| compound | space group | system | method | remark | result | experiment |
|---|---|---|---|---|---|---|
| intermetallic MnFe$_{2}$Ni$_{9}$ | Cmmm | - | PET-OMat-S (machine-learned potential) | - | shear modulus (Hill average) 93.84 GPa; Young's modulus (Hill average) 238.3 GPa | - |
| ordered GaAs$_{0.75}$P$_{0.25}$ | P$\bar{4}$3m | - | DFT (PBE) | - | shear modulus (Hill average) 41.94 GPa; Young's modulus (Hill average) 103.9 GPa; elastic constant C11 106.0 GPa; elastic constant C12 46.54 GPa; elastic constant C44 52.83 GPa | - |
| Ag$_{2}$Sc$_{2}$TeSe$_{3}$ | Fmm2 | lattice fixed to that of Ag$_{2}$In$_{2}$TeSe$_{3}$ | DFT (PBEsol) | - | shear modulus (Hill average) 7.50 GPa; Young's modulus (Hill average) 21.36 GPa; Poisson's ratio (Hill average) 0.424; longitudinal speed of sound in a polycrystal 3.424 km/s; transverse speed of sound in a polycrystal 1.242 km/s | - |
| Ca$_{2}$MgZnN$_{2}$I$_{2}$ | Cmm2 | - | PET-OMat-S (machine-learned potential) | - | shear modulus (Hill average) 12.22 GPa; Young's modulus (Hill average) 33.06 GPa | - |
| rock-salt LuS | Fm-3m | - | PET-MAD-S 1.6 (machine-learned potential) | - | shear modulus (Hill average) 53.83 GPa; Young's modulus (Hill average) 138.0 GPa; elastic constant C11 266.0 GPa; elastic constant C12 25.12 GPa; elastic constant C44 29.24 GPa | - |
| galena (PbS) | Fm-3m | started as R3m | r2SCAN meta-GGA | - | shear modulus (Hill average) 33.52 GPa; Young's modulus (Hill average) 84.91 GPa; elastic constant C11 146.3 GPa; elastic constant C12 17.77 GPa; elastic constant C44 21.00 GPa | shear modulus 32.6 GPa (galena), Young's modulus 70.2 GPa (300 K, ultrasonic pulse-echo), C11 127 GPa (rock salt, 300 K), C12 29.8 GPa (cubic), C44 24.8 GPa (300 K) |
| spinel Sn3N4 | Fd-3m | - | DFT (PBEsol) | - | shear modulus (Hill average) 98.34 GPa; Young's modulus (Hill average) 248.8 GPa; elastic constant C11 263.5 GPa; elastic constant C44 129.5 GPa; Vickers hardness (empirical estimate) 14.85 GPa | shear modulus 64 GPa (γ, spinel, nanoindentation), nanoindentation hardness 13 GPa (polycrystal, load 0.003 N, nanoindentation) |
| InSc$_{2}$N$_{3}$ (indium scandium nitride) | Immm | lattice fixed to that of YSc$_{2}$N$_{3}$ | DFT (PBE) | - | shear modulus (Hill average) 97.97 GPa; Young's modulus (Hill average) 241.0 GPa | - |
| intermetallic W$_{3}$Mo$_{4}$ | R3m | - | EAM (force field) | - | shear modulus (Hill average) 137.5 GPa; Young's modulus (Hill average) 356.8 GPa; elastic constant C11 473.5 GPa; elastic constant C12 200.9 GPa; elastic constant C13 206.3 GPa; elastic constant C33 471.6 GPa | - |
| wurtzite gallium antimonide | P6$_{3}$mc | - | r2SCAN meta-GGA | - | shear modulus (Hill average) 32.86 GPa; Young's modulus (Hill average) 81.87 GPa; elastic constant C11 100.5 GPa; elastic constant C12 37.29 GPa; elastic constant C13 21.21 GPa | GaSb (F-43m): Young's modulus 85 GPa (polycrystal, 298 K); GaSb (phase not stated): shear modulus 34.2 GPa (isotropic average) |
| HfZrN2 | P-6m2 | - | PET-OMAD-S (machine-learned potential) | - | shear modulus (Hill average) 149.2 GPa; Young's modulus (Hill average) 369.7 GPa; elastic constant C11 445.1 GPa; elastic constant C12 149.4 GPa; elastic constant C13 119.1 GPa; elastic constant C33 457.6 GPa | - |
| intermetallic IrCu$_{2}$Al$_{3}$ | P4/mmm | - | PET-OMat-S (machine-learned potential) | - | shear modulus (Hill average) 31.54 GPa; Young's modulus (Hill average) 88.32 GPa; elastic constant C11 151.6 GPa; elastic constant C12 149.4 GPa; elastic constant C13 132.9 GPa; elastic constant C33 195.8 GPa | - |
| Co3PtSi4 | R3 | - | PET-OMat-S (machine-learned potential) | - | shear modulus (Hill average) 75.48 GPa; Young's modulus (Hill average) 201.9 GPa; elastic constant C11 307.5 GPa; elastic constant C12 154.6 GPa; elastic constant C13 147.3 GPa; elastic constant C33 348.9 GPa | - |
| InBSb$_{2}$ | R3m | - | PET-OMAD-S (machine-learned potential) | - | shear modulus (Hill average) 22.60 GPa; Young's modulus (Hill average) 59.75 GPa; elastic constant C11 71.88 GPa; elastic constant C12 33.01 GPa; elastic constant C13 48.39 GPa; elastic constant C33 131.4 GPa | - |
| Zn6S5Te | P3m1 | - | Stillinger-Weber (force field) | - | shear modulus (Hill average) 33.70 GPa; Young's modulus (Hill average) 91.29 GPa; elastic constant C11 178.9 GPa; elastic constant C12 92.46 GPa; elastic constant C13 72.06 GPa; elastic constant C33 129.6 GPa | - |
| ScLuO$_{3}$ (scandium lutetium oxide) | R32 | - | MACE-MPA-0+D3(BJ) (machine-learned potential) | - | shear modulus (Hill average) 81.80 GPa; Young's modulus (Hill average) 211.0 GPa; elastic constant C11 301.9 GPa; elastic constant C12 144.8 GPa; elastic constant C13 102.0 GPa; elastic constant C33 231.9 GPa | - |
| CeO (cerium monoxide) | Fm$\bar{3}$m | - | MACE-MPA-0 (machine-learned potential) | - | shear modulus (Hill average) 69.41 GPa; Young's modulus (Hill average) 184.9 GPa; elastic constant C11 309.8 GPa; elastic constant C12 119.8 GPa; elastic constant C44 56.15 GPa; Poisson's ratio (Hill average) 0.332 | - |
| hcp magnesium metal | - | - | MEAM (force field) | - | shear modulus (Hill average) 18.91 GPa; Young's modulus (Hill average) 48.46 GPa; energy relative to the R-3m structure -2.79 meV/atom; Poisson's ratio (Hill average) 0.282; longitudinal speed of sound in a polycrystal 5.976 km/s; transverse speed of sound in a polycrystal 3.295 km/s | shear modulus 17 GPa (298 K, annealed), Young's modulus 45 GPa (soft), Poisson's ratio 0.291, longitudinal speed of sound 5.77 km/s (polycrystal, 295 K), transverse speed of sound 3.05 km/s (polycrystal, 295 K) |
| SrHfSb$_{2}$Te$_{2}$ | P4mm | - | DFT (PBEsol) | doubtful | shear modulus (Hill average) 33.21 GPa; Young's modulus (Hill average) 83.89 GPa; elastic constant C11 103.7 GPa; elastic constant C12 60.49 GPa; elastic constant C13 26.99 GPa; elastic constant C33 100.0 GPa | - |
| Cu$_{2}$ScAlO$_{4}$ (copper scandium aluminum oxide) | P2/m | - | DFT (PBEsol) | - | shear modulus (Hill average) 60.35 GPa; Young's modulus (Hill average) 161.1 GPa; Poisson's ratio (Hill average) 0.335; longitudinal speed of sound in a polycrystal 7.073 km/s; transverse speed of sound in a polycrystal 3.527 km/s | - |
| Cd$_{2}$Zn$_{2}$STe$_{3}$ | Cm | - | PET-OMAD-S (machine-learned potential) | - | shear modulus (Hill average) 18.41 GPa; Young's modulus (Hill average) 48.95 GPa | - |
| intermetallic Mg$_{2}$Al$_{5}$ | I4/mmm | - | SevenNet-l3i5 (machine-learned potential) | - | shear modulus (Hill average) 10.35 GPa; Young's modulus (Hill average) 29.27 GPa; elastic constant C11 70.02 GPa; elastic constant C12 53.10 GPa; elastic constant C13 46.95 GPa; elastic constant C33 78.46 GPa | - |
| intermetallic Fe$_{3}$Co$_{3}$Pd$_{2}$Ni$_{4}$ | Cm | - | EAM (force field) | - | shear modulus (Hill average) 51.23 GPa; Young's modulus (Hill average) 138.3 GPa; Poisson's ratio (Hill average) 0.350; longitudinal speed of sound in a polycrystal 4.903 km/s; transverse speed of sound in a polycrystal 2.357 km/s; elastic Debye temperature 345.7 K | - |
| KRbCu2F6 | Fm-3m | - | PET-OMat-S (machine-learned potential) | - | shear modulus (Hill average) 31.69 GPa; Young's modulus (Hill average) 82.74 GPa; elastic constant C11 108.5 GPa; elastic constant C12 52.11 GPa; elastic constant C44 34.23 GPa; Poisson's ratio (Hill average) 0.306 | - |
| ordered Cd$_{0.5}$Zn$_{0.5}$S | P$\bar{4}$m2 | lattice fixed to that of CdZnSe$_{2}$ | PET-MAD-S 1.6 (machine-learned potential) | - | shear modulus (Hill average) 23.67 GPa; Young's modulus (Hill average) 57.50 GPa; elastic constant C11 68.75 GPa; elastic constant C12 7.87 GPa; elastic constant C13 23.05 GPa; elastic constant C33 56.70 GPa | - |
| Cu$_{2}$In$_{2}$S$_{3}$Se | C2 | - | DFT (PBE) | doubtful | shear modulus (Hill average) 22.67 GPa; Young's modulus (Hill average) 60.42 GPa; Poisson's ratio (Hill average) 0.333; longitudinal speed of sound in a polycrystal 4.330 km/s; transverse speed of sound in a polycrystal 2.169 km/s; elastic Debye temperature 255.0 K | - |
| rock-salt YTe | Fm-3m | - | PET-OMAD-S (machine-learned potential) | - | shear modulus (Hill average) 21.56 GPa; Young's modulus (Hill average) 58.50 GPa; energy relative to the P-6m2 structure 4.55 meV/atom | - |
| SnPb$_{3}$Te$_{4}$ (tin lead telluride) | Pm$\bar{3}$m | - | MACE-MPA-0 (machine-learned potential) | - | shear modulus (Hill average) 20.55 GPa; Young's modulus (Hill average) 52.33 GPa; elastic constant C11 92.59 GPa; elastic constant C12 11.39 GPa; elastic constant C44 12.54 GPa; Poisson's ratio (Hill average) 0.273 | - |
| Ga$_{3}$P$_{2}$As | P3m1 | lattice fixed to that of In$_{3}$P$_{2}$As | DFT (PBE) | doubtful | shear modulus (Hill average) 29.13 GPa; Young's modulus (Hill average) 56.96 GPa; elastic constant C11 57.53 GPa; elastic constant C12 0.46 GPa; elastic constant C13 -3.48 GPa; elastic constant C33 61.49 GPa | - |
| InScO3 | R32 | - | DFT (PBEsol) | - | shear modulus (Hill average) 67.43 GPa; Young's modulus (Hill average) 178.8 GPa; elastic constant C11 286.5 GPa; elastic constant C12 150.7 GPa; elastic constant C13 115.6 GPa | - |
| cubic perovskite cesium cadmium fluoride | - | - | r2SCAN meta-GGA | - | shear modulus (Hill average) 28.82 GPa; Young's modulus (Hill average) 75.43 GPa; elastic constant C11 118.5 GPa; elastic constant C12 39.41 GPa; elastic constant C44 23.27 GPa | shear modulus 28.5 GPa (single crystal), C11 107.8 GPa (elastic wave velocities), C12 40.5 GPa (elastic wave velocities), C44 25 GPa (elastic wave velocities) |
| ordered Ta$_{0.25}$Nb$_{0.75}$C | Pmm2 | - | PET-MAD-S 1.6 (machine-learned potential) | - | shear modulus (Hill average) 183.1 GPa; Young's modulus (Hill average) 444.1 GPa | - |